DFT results

vdW-DF3-opt2 predicts that GaMoHf (No. 107) has an energy of formation of -0.22 eV/atom. r2SCAN meta-GGA gives Al2GaInO6 (No. 148) (+0.5% uniaxial strain along [0001]) a lattice constant a of 5.077 Å, a lattice constant c of 14.16 Å, a density of 5.271 g/cm³, a mean distance to the nearest neighbour of 1.902 Å, a shortest distance from Al to its first shell of neighbours of 1.858 Å and a longest distance from Al to its first shell of neighbours of 2.035 Å. rVV10 predicts that SnCl3 (No. 12) (at 4 GPa) (remark: doubtful: the cells may differ in a second way, such as a distortion that only some of them made, so their differences needn't come from the stated change) has a lowest optical phonon at the zone centre (negative if imaginary) of 25.21 cm⁻¹. MACE-MPA-0 (machine-learned potential) gives ZnAu2Sc3 (No. 123) an elastic constant C44 of 49.60 GPa, a Poisson's ratio (Hill average) of 0.278, a longitudinal speed of sound in a polycrystal of 3.924 km/s, a transverse speed of sound in a polycrystal of 2.176 km/s and an elastic Debye temperature of 268.5 K. r2SCAN meta-GGA predicts that PdIn (No. 194) has a volume of 20.2 Å³/atom. r2SCAN meta-GGA gives ZrHfLu2N2O4 (No. 5) (remark: without LO-TO splitting) a top optical phonon of 845 cm-1. BLYP gives ordered Ni5Sn0.5Si0.5 (No. 12) a density of states within about 0.4 eV of the Fermi level of 1.277 states/eV per atom, a spin polarisation near the Fermi level of -11.57 % and a largest spin moment on one atom of 0.123 μB. MS-B86bl gives TiWGeSi3 (No. 123) a density of states within about 0.4 eV of the Fermi level of 0.328 states/eV per atom. r2SCAN meta-GGA gives Al3BAs3Sb (No. 156) an energy of formation of -0.16 eV/atom. vdW-DF2 predicts that Mg2Rb2H4ClF (No. 139) has a bulk modulus of 39 GPa. r2SCAN+D3(BJ) predicts that Au2MgF8 (No. 12) (-4.5% biaxial strain in the (001) plane, other dimensions held) has a lowest optical phonon at the zone centre (negative if imaginary) of -45.26 cm⁻¹. r2SCAN+rVV10 gives Mo3CrZrTa (No. 160) a volume of 16.7 Å³/atom. r2SCAN+rVV10 gives ordered NiTe0.25S0.75 (No. 6) (on the lattice of Be4TeS3) a mean distance to the nearest neighbour of 2.203 Å and a mean distance from the Ni site to its first shell of neighbours of 2.328 Å. HSE06 hybrid DFT gives ZnCuIr2 (No. 12) a calculated band gap of 0.00 eV. Measurements on VLaO4 (monazite, P21/c) find a highest zone-centre phonon of 881 cm⁻¹ (infrared). DFT (PBEsol) gives VLaO4 (No. 88) (remark: without LO-TO splitting) a top optical phonon of 835 cm-1. In experiments on SrLiSb (Pnma), the volume is 27.29 Å³/atom (diffraction). HSE06 hybrid DFT predicts that SrLiSb (No. 194) has a volume of 28.0 Å³/atom. vdW-DF2 gives UNI (No. 129) a lowest optical phonon at the zone centre (negative if imaginary) of 49.47 cm⁻¹. HSE06 hybrid DFT gives Ca2Ba2SiGeSe8 (No. 6) a volume of 28.8 Å³/atom. DFT (PBEsol) predicts that Y3SrSi4 (No. 8) has a calculated band gap of 0.00 eV. DFT (PBEsol) gives Co2Sc2Mg (No. 71) (at 1.5 GPa) a volume of 16.0 Å³/atom. DFT (PBEsol) gives Bi2Sr3 (No. 164) a volume of 39.2 Å³/atom. DFT-LDA gives Al4Ag (No. 166) a density of states within about 0.2 eV of the Fermi level of 0.309 states/eV per atom. DFT (PBEsol) predicts that MnPbF6 (No. 148) (on the lattice of PbReF6) (remark: doubtful) has a largest spin moment on one atom of 2.507 μB. SCAN gives BiNa2Cs (No. 225) a hole mass (harmonic mean over directions) of 0.131 m_e. r2SCAN meta-GGA gives B4N3P (No. 8) (-0.5% biaxial strain in the (001) plane) a longest distance from N to its first shell of neighbours of 1.699 Å and a strain normal to the (001) plane of 0.193 %. MACE-MPA-0 (machine-learned potential) gives Al5In2As4Sb3 (No. 160) (remark: without LO-TO splitting) a top optical phonon of 341 cm-1. DFT-LDA predicts that Sn2In4SeS (No. 82) has a volume of 31.1 Å³/atom. In experiments on Al2GaN3 (alloy, P63mc), the band gap is 4.87 eV (film, optical transmittance and reflectance). DFT (PBEsol) gives Al2GaN3 (No. 156) (at 3 GPa) a calculated band gap of 2.96 eV. DD-RSH-CAM gives Zn6S2TeSe3 (No. 1) (-0.75% uniaxial strain along [001]) a calculated smallest direct gap of 2.968 eV. r2SCAN meta-GGA predicts that Al3ZnSc2 (No. 166) (+0.75% biaxial strain in the (0001) plane) has a strain normal to the (0001) plane of -0.308 %. rSCAN predicts that Al2AuAgS4 (No. 82) (remark: doubtful) has a hole mass (harmonic mean over directions) of 0.938 m_e. DFT (PBEsol) predicts that ZrMoS3Te (P3m1) has a density of states within about 0.2 eV of the Fermi level of 0.729 states/eV per atom and a largest spin moment on one atom of 0.000 μB.